DFT results

1. Zn8SSe7 in Cm: r2SCAN meta-GGA theoretical largest gap near E_F 1.983 eV, theoretical HOMO-LUMO gap 1.983 eV
2. monoclinic wolframite ScNbO4, manganese-for-scandium substitution, substitution level 1/4: HSE06 hybrid DFT theoretical largest gap near E_F 2.403 eV, theoretical HOMO-LUMO gap 2.403 eV, net μ_spin per cell 4 μ_B, largest local magnetic moment (spin contribution) 3.523 μ_B [experiment: undoped ScNbO4 (monoclinic wolframite-type, P2/c): band gap = 4.8 eV (powder, UV-vis diffuse reflectance)]
3. Na3POS3 in Cmc21: r2SCAN meta-GGA theoretical largest gap near E_F 3.421 eV, theoretical HOMO-LUMO gap 3.421 eV
4. ScMoO4F in C2/m: mBEEF theoretical largest gap near E_F 4.189 eV, theoretical HOMO-LUMO gap 4.189 eV
5. HfS2, nitrogen-for-sulfur substitution in a sheet, substitution level 1/24: DFT (PBEsol) theoretical largest gap near E_F 1.138 eV, theoretical HOMO-LUMO gap 0.000 eV
6. α-V2O5 in Pmmn, manganese-for-vanadium substitution, substitution level 1/8: HSE06 hybrid DFT (remark: doubtful) theoretical largest gap near E_F 2.820 eV [experiment: undoped V2O5 (Pmmn): optical gap = 2.31 eV (powder, diffuse reflectance)]
7. ZnGa2S4 in P-42m, gold-for-zinc substitution, substitution level 1/4: r2SCAN+D3(BJ) theoretical largest gap near E_F 2.011 eV, theoretical HOMO-LUMO gap 0.000 eV
8. Zr6CI12 in R-3: r2SCAN meta-GGA theoretical largest gap near E_F 1.117 eV, theoretical HOMO-LUMO gap 0.361 eV
9. CuGaSiO4 in I2_12_12_1: HSE06 hybrid DFT theoretical largest gap near E_F 2.168 eV, theoretical HOMO-LUMO gap 2.168 eV
10. Li2SnGeS4 in Cm, Ga substituting for Sn, 1 in 4: DD-RSH-CAM (remark: doubtful: a hybrid seldom loses a moment, so this one has probably kept a false state from its start) theoretical largest gap near E_F 1.226 eV, theoretical HOMO-LUMO gap 0.000 eV, net μ_spin per cell 0.000 μ_B, largest local magnetic moment (spin contribution) 0.000 μ_B
11. Al2B4PAs5 in Cm: r2SCAN+D3(BJ) theoretical largest gap near E_F 0.754 eV, theoretical HOMO-LUMO gap 0.754 eV
12. La3MnGaSe7 in P63: DFT (PBEsol) (remark: not the ground state) theoretical largest gap near E_F 0.306 eV, theoretical HOMO-LUMO gap 0.306 eV
13. CdGa2O4 in P-42m, neutral oxygen vacancy defect, 28-site supercell: HSE06 hybrid DFT theoretical largest gap near E_F 2.956 eV, theoretical HOMO-LUMO gap 2.956 eV [experiment: undoped CdGa2O4 (Fd-3m): band gap = 3.5 eV (powder, diffuse reflectance)]
14. Rb2Cd2OSe2 in C2/m, Sb substituting for Se, 1 in 8: HSE06 hybrid DFT (remark: doubtful: the run may have ended in a false, metastable or unconverged electronic or spin state) theoretical largest gap near E_F 1.568 eV, theoretical HOMO-LUMO gap 0.000 eV, net μ_spin per cell 0.000 μ_B, largest local magnetic moment (spin contribution) 0.000 μ_B
15. Ga8PAs6Sb in Pm: DSH theoretical largest gap near E_F 1.069 eV, theoretical HOMO-LUMO gap 1.069 eV
16. La4Ti3O12 in R-3, Ba substituting for La (6-fold site), 1 in 12: DFT-LDA theoretical largest gap near E_F 3.004 eV, theoretical HOMO-LUMO gap 0.000 eV [experiment: undoped La4Ti3O12 (R-3): band gap = 3.95 eV (powder, diffuse reflectance onset)]
17. CsHgTlCl6 in P312, lead-for-thallium substitution, substitution level 1/6: r2SCAN meta-GGA theoretical largest gap near E_F 1.411 eV, theoretical HOMO-LUMO gap 0.401 eV
18. V2OF4 in P-1: HSE12 theoretical largest gap near E_F 3.525 eV, theoretical HOMO-LUMO gap 3.525 eV, largest local magnetic moment (spin contribution) 1.594 μ_B
19. Mg7ZnO8 in P4/mmm, neutral oxygen vacancy defect (site 3 of 4), 32-site supercell: r2SCAN meta-GGA theoretical largest gap near E_F 2.029 eV, theoretical HOMO-LUMO gap 2.029 eV
20. InAl6Sb7 in R3m: RS-DDH theoretical largest gap near E_F 1.359 eV, theoretical HOMO-LUMO gap 1.359 eV
21. Cd4S3Se in Pm: DFT-LDA theoretical largest gap near E_F 0.662 eV, theoretical HOMO-LUMO gap 0.662 eV
22. Sr2SnO4 in Pbam, neutral strontium interstitial, 28-site supercell: evGW@r2SCAN (remark: doubtful) theoretical largest gap near E_F 1.634 eV [experiment: undoped Sr2SnO4 (Cmce): optical gap = 4.6 eV (roughly, at an unstated temperature, by optical absorption)]
23. Sc3InAl4N8 in Cm: r2SCAN meta-GGA theoretical largest gap near E_F 1.629 eV, theoretical HOMO-LUMO gap 1.629 eV
24. Ga7BAs4Sb4 in Amm2, germanium-for-arsenic substitution (site 1 of 3), 12.5% Ge substitution: r2SCAN meta-GGA theoretical largest gap near E_F 0.300 eV, theoretical HOMO-LUMO gap 0.000 eV